When NZP-type BaZr<sub>4</sub>P<sub>6</sub>O<sub>24</sub> is calculated with r2SCAN shifted to the HSE06 gap, the static refractive index n(0) is 1.66, the ε<sub>inf</sub> is 2.77, the refractive index n (λ = 589 nm) is 1.68, the long-wavelength birefringence is 0.021, the birefringence value (Δn) at λ = 589 nm is 0.022 and the Abbe number is 49.
We ran r2SCAN+rVV10 shifted to the HSE06 gap on monoclinic C<sub>10</sub>H<sub>6</sub>AgNO<sub>2</sub> [C2/c, No. 15] and found that its static refractive index n(0) is 1.91, its ε<sub>inf</sub> is 3.65, its refractive index n (λ = 589 nm) is 1.98, its long-wavelength birefringence is 0.547, its birefringence value (Δn) at λ = 589 nm is 0.625 and its Abbe number is 17.
When Rb2AgBiF6 [P21/c] is calculated with r2SCAN shifted to the HSE06 gap, the static refractive index n(0) is 1.60, the ε<sub>inf</sub> is 2.57, the refractive index n (λ = 589 nm) is 1.63, the long-wavelength birefringence is 0.002, the birefringence value (Δn) at λ = 589 nm is 0.002 and the Abbe number is 35.
When triclinic C<sub>26</sub>H<sub>10</sub>N<sub>4</sub>S<sub>4</sub> [P-1, No. 2] is calculated with r2SCAN+rVV10 shifted to the HSE06 gap, the static refractive index n(0) is 2.50, the ε<sub>inf</sub> is 6.25, the long-wavelength birefringence is 0.959, the birefringence value (Δn) at λ = 589 nm is 1.379, the E<sub>onset</sub> (direct absorption, α = 1/μm) is 0.96 eV and the calculated offset of the absorption onset above the band gap is 0.03 eV.
When triclinic CaMg<sub>5</sub>(CO<sub>3</sub>)(PO<sub>4</sub>)<sub>3</sub>(OH) [P-1, No. 2] is calculated with r2SCAN+rVV10 shifted to the HSE06 gap, the static refractive index n(0) is 1.61, the ε<sub>inf</sub> is 2.59, the refractive index n (λ = 589 nm) is 1.62, the long-wavelength birefringence is 0.037, the birefringence value (Δn) at λ = 589 nm is 0.039 and the Abbe number is 82. Experiment gives CaMg5(CO3)(PO4)3(OH) (P-1) a refractive index of 1.586 (heneuite, at 589 nm, least principal value).
When FrIF6 [R-3] is calculated with r2SCAN shifted to the HSE06 gap, the static refractive index n(0) is 1.65, the ε<sub>inf</sub> is 2.73, the refractive index n (λ = 589 nm) is 1.68, the long-wavelength birefringence is 0.008, the birefringence value (Δn) at λ = 589 nm is 0.006 and the Abbe number is 27.
When trigonal UGaInCl<sub>6</sub> [P-31c, No. 163] is calculated with r2SCAN+U shifted to the HSE06 gap, the static refractive index n(0) is 1.85, the ε<sub>inf</sub> is 3.41, the refractive index n (λ = 589 nm) is 1.91, the long-wavelength birefringence is 0.053, the birefringence value (Δn) at λ = 589 nm is 0.061 and the E<sub>onset</sub> (direct absorption, α = 1/μm) is 2.98 eV.
When Cu2MoS4 [P-42m] is calculated with r2SCAN+rVV10 shifted to the HSE06 gap, the static refractive index n(0) is 2.71, the ε<sub>inf</sub> is 7.33, the refractive index n (λ = 589 nm) is 3.10, the long-wavelength birefringence is 0.325, the birefringence value (Δn) at λ = 589 nm is 0.424 and the E<sub>onset</sub> (direct absorption, α = 1/μm) is 2.35 eV.
When orthorhombic CdCuAgCl<sub>4</sub> [Imma, No. 74] is calculated with r2SCAN shifted to the HSE06 gap, the static refractive index n(0) is 1.93, the ε<sub>inf</sub> is 3.71, the refractive index n (λ = 589 nm) is 1.98, the long-wavelength birefringence is 0.052, the birefringence value (Δn) at λ = 589 nm is 0.063 and the E<sub>onset</sub> (direct absorption, α = 1/μm) is 3.02 eV.
We ran r2SCAN shifted to the HSE06 gap on K2SiO2(NH2)2 [P21/c] and found that its static refractive index n(0) is 1.60, its ε<sub>inf</sub> is 2.56, its refractive index n (λ = 589 nm) is 1.62, its long-wavelength birefringence is 0.004, its birefringence value (Δn) at λ = 589 nm is 0.006 and its Abbe number is 59.
When monoclinic NpCu<sub>2</sub>Li<sub>2</sub>Se<sub>4</sub> [C2/m, No. 12] is calculated with r2SCAN shifted to the HSE06 gap, the static refractive index n(0) is 2.78, the ε<sub>inf</sub> is 7.71, the refractive index n (λ = 589 nm) is 3.31, the long-wavelength birefringence is 0.393, the birefringence value (Δn) at λ = 589 nm is 0.844 and the E<sub>onset</sub> (direct absorption, α = 1/μm) is 1.40 eV.
When monoclinic YLaNa<sub>2</sub>Te<sub>4</sub> [P2/m, No. 10] is calculated with r2SCAN+rVV10 shifted to the HSE06 gap, the static refractive index n(0) is 2.60, the ε<sub>inf</sub> is 6.74, the refractive index n (λ = 589 nm) is 2.94, the long-wavelength birefringence is 0.153, the birefringence value (Δn) at λ = 589 nm is 0.268 and the E<sub>onset</sub> (direct absorption, α = 1/μm) is 2.71 eV.
When Li4CrSbO6 [C2] is calculated with r2SCAN+U shifted to the HSE06 gap, the static refractive index n(0) is 1.87, the ε<sub>inf</sub> is 3.48, the refractive index n (λ = 589 nm) is 1.89, the long-wavelength birefringence is 0.068, the birefringence value (Δn) at λ = 589 nm is 0.075 and the Abbe number is 43.
When rhombohedral BiLaO<sub>3</sub> [R-3, No. 148] is calculated with r2SCAN shifted to the HSE06 gap, the static refractive index n(0) is 2.17, the ε<sub>inf</sub> is 4.72, the refractive index n (λ = 589 nm) is 2.24, the long-wavelength birefringence is 0.039, the birefringence value (Δn) at λ = 589 nm is 0.047 and the Abbe number is 24.
We ran r2SCAN shifted to the HSE06 gap on monoclinic RhNa<sub>2</sub>KF<sub>6</sub> [P2<sub>1</sub>/c, No. 14] and found that its static refractive index n(0) is 1.48, its ε<sub>inf</sub> is 2.19, its refractive index n (λ = 589 nm) is 1.49, its long-wavelength birefringence is 0.009, its birefringence value (Δn) at λ = 589 nm is 0.009 and its Abbe number is 58.
We ran r2SCAN+rVV10 shifted to the HSE06 gap on monoclinic C<sub>7</sub>H<sub>6</sub>BNO<sub>3</sub> [P2<sub>1</sub>/c, No. 14] and found that its static refractive index n(0) is 1.79, its ε<sub>inf</sub> is 3.20, its refractive index n (λ = 589 nm) is 1.84, its long-wavelength birefringence is 0.312, its birefringence value (Δn) at λ = 589 nm is 0.337 and its Abbe number is 21.
We ran r2SCAN shifted to the HSE06 gap + SOC on monoclinic ScBi<sub>3</sub>S<sub>6</sub> [P2<sub>1</sub>/m, No. 11] and found that its static refractive index n(0) is 3.41, its ε<sub>inf</sub> is 11.7, its refractive index n (λ = 589 nm) is 4.17, its long-wavelength birefringence is 0.082, its birefringence value (Δn) at λ = 589 nm is 0.231 and its E<sub>onset</sub> (direct absorption, α = 1/μm) is 1.40 eV.
When Sn3(BF4)F5 [P21/c] is calculated with r2SCAN+rVV10 shifted to the HSE06 gap, the static refractive index n(0) is 1.72, the ε<sub>inf</sub> is 2.94, the refractive index n (λ = 589 nm) is 1.75, the long-wavelength birefringence is 0.019, the birefringence value (Δn) at λ = 589 nm is 0.022 and the Abbe number is 29.
We ran r2SCAN+U+rVV10 shifted to the HSE06 gap on cubic double perovskite FeAgCs<sub>2</sub>Br<sub>6</sub> and found that its static refractive index n(0) is 2.24, its ε<sub>inf</sub> is 5.03, its refractive index n (λ = 589 nm) is 2.98, its E<sub>onset</sub> (direct absorption, α = 1/μm) is 2.20 eV, its calculated offset of the absorption onset above the band gap is 0.63 eV and its E<sub>onset</sub> (direct absorption, α = 10/μm) is 2.25 eV.
We ran r2SCAN+U shifted to the HSE06 gap on monoclinic V<sub>3</sub>PbCs<sub>2</sub>F<sub>12</sub> [C2/m, No. 12] and found that its static refractive index n(0) is 1.98, its ε<sub>inf</sub> is 3.90, its refractive index n (λ = 589 nm) is 1.41, its long-wavelength birefringence is 0.762, its birefringence value (Δn) at λ = 589 nm is 0.510 and its E<sub>onset</sub> (direct absorption, α = 1/μm) is 1.01 eV.
We ran r2SCAN shifted to the HSE06 gap on trigonal PaCrPtO<sub>6</sub> [P-31c, No. 163] and found that its static refractive index n(0) is 2.44, its ε<sub>inf</sub> is 5.95, its refractive index n (λ = 589 nm) is 2.55, its long-wavelength birefringence is 0.144, its birefringence value (Δn) at λ = 589 nm is 0.154 and its Abbe number is 17.
We ran r2SCAN+rVV10 shifted to the HSE06 gap on monoclinic TlLiKCl<sub>3</sub> [P2<sub>1</sub>/m, No. 11] and found that its static refractive index n(0) is 1.72, its ε<sub>inf</sub> is 2.96, its refractive index n (λ = 589 nm) is 1.76, its long-wavelength birefringence is 0.035, its birefringence value (Δn) at λ = 589 nm is 0.039 and its Abbe number is 29.
We ran r2SCAN+rVV10 shifted to the HSE06 gap on Tl2TiI2Br4 [I4/mmm] and found that its static refractive index n(0) is 2.42, its ε<sub>inf</sub> is 5.88, its refractive index n (λ = 589 nm) is 2.86, its long-wavelength birefringence is 0.072, its birefringence value (Δn) at λ = 589 nm is 0.140 and its E<sub>onset</sub> (direct absorption, α = 1/μm) is 2.22 eV.
When Sr2HgF6 [Immm] is calculated with r2SCAN shifted to the HSE06 gap, the static refractive index n(0) is 1.56, the ε<sub>inf</sub> is 2.42, the refractive index n (λ = 589 nm) is 1.57, the long-wavelength birefringence is 0.004, the birefringence value (Δn) at λ = 589 nm is 0.005 and the Abbe number is 58.
When hexagonal BeSe [P6<sub>3</sub>/mmc, No. 194] is calculated with r2SCAN shifted to the HSE06 gap, the static refractive index n(0) is 3.15, the ε<sub>inf</sub> is 9.94, the refractive index n (λ = 589 nm) is 3.41, the long-wavelength birefringence is 0.126, the birefringence value (Δn) at λ = 589 nm is 0.169 and the E<sub>onset</sub> (direct absorption, α = 1/μm) is 3.68 eV. In the lab, BeSe (F-43m) shows an electronic permittivity of 6.1.
We ran r2SCAN shifted to the HSE06 gap on K3Co(CN)6 [P21/c] and found that its static refractive index n(0) is 1.59, its ε<sub>inf</sub> is 2.54, its refractive index n (λ = 589 nm) is 1.61, its long-wavelength birefringence is 0.013, its birefringence value (Δn) at λ = 589 nm is 0.013 and its Abbe number is 51.
We ran r2SCAN+rVV10 shifted to the HSE06 gap on C16H11ClOSe [P-1] and found that its static refractive index n(0) is 1.90, its ε<sub>inf</sub> is 3.63, its refractive index n (λ = 589 nm) is 1.98, its long-wavelength birefringence is 0.292, its birefringence value (Δn) at λ = 589 nm is 0.339 and its Abbe number is 15.
When monoclinic ScBiBr<sub>6</sub> [C2, No. 5] is calculated with r2SCAN shifted to the HSE06 gap + SOC, the static refractive index n(0) is 2.15, the ε<sub>inf</sub> is 4.61, the refractive index n (λ = 589 nm) is 2.27, the long-wavelength birefringence is 0.097, the birefringence value (Δn) at λ = 589 nm is 0.127 and the Abbe number is 11.
We ran r2SCAN+rVV10 shifted to the HSE06 gap on orthorhombic NaBNH<sub>5</sub> [Pbca, No. 61] and found that its static refractive index n(0) is 1.55, its ε<sub>inf</sub> is 2.41, its refractive index n (λ = 589 nm) is 1.57, its long-wavelength birefringence is 0.013, its birefringence value (Δn) at λ = 589 nm is 0.016 and its Abbe number is 49.
When tetragonal PaKO<sub>2</sub>S [P4mm, No. 99] is calculated with r2SCAN shifted to the HSE06 gap, the static refractive index n(0) is 2.10, the ε<sub>inf</sub> is 4.42, the refractive index n (λ = 589 nm) is 2.19, the long-wavelength birefringence is 0.255, the birefringence value (Δn) at λ = 589 nm is 0.325 and the Abbe number is 17.
We ran r2SCAN+rVV10 shifted to the HSE06 gap on triclinic C<sub>8</sub>H<sub>8</sub>N<sub>18</sub>O<sub>8</sub> [P-1, No. 2] and found that its static refractive index n(0) is 1.84, its ε<sub>inf</sub> is 3.38, its refractive index n (λ = 589 nm) is 1.92, its long-wavelength birefringence is 0.609, its birefringence value (Δn) at λ = 589 nm is 0.726 and its Abbe number is 11.
When trigonal InSiS<sub>3</sub> [P-31m, No. 162] is calculated with r2SCAN+rVV10 shifted to the HSE06 gap, the static refractive index n(0) is 2.54, the ε<sub>inf</sub> is 6.46, the refractive index n (λ = 589 nm) is 2.72, the long-wavelength birefringence is 0.193, the birefringence value (Δn) at λ = 589 nm is 0.245 and the E<sub>onset</sub> (direct absorption, α = 1/μm) is 2.93 eV.